DFT results

| Formula | Symmetry | Method | Atomic volume [Å³/atom] | observed |
|---|---|---|---|---|
| hexagonal InGaO3 | P63/mmc | r²SCAN | 11.5 | volume = 11.42 Å³/atom (diffraction) |